Within HISS, Sc3UCo6Ge2 (P3m1, #156) (under biaxial strain of +2% in the (0001) plane) is found to have a DOS near E_F (about ±0.4 eV) of 0.444 states/eV per atom, a strain-induced change in total energy of 5.376 meV per atom and a ⟨σ_∥⟩ (tension positive) of 4.200 GPa.
UPd2Si2 (I4/mmm, #139) was studied in MS1, where its DOS near E_F (about ±0.4 eV) equals 1.296 states/eV per atom and its max. atomic spin moment m_s equals 2.081 μ_B. As measured, it has an ordered moment of 2.2 μB (for U, give or take 0.1, at 5 K, by neutron diffraction, on a single crystal).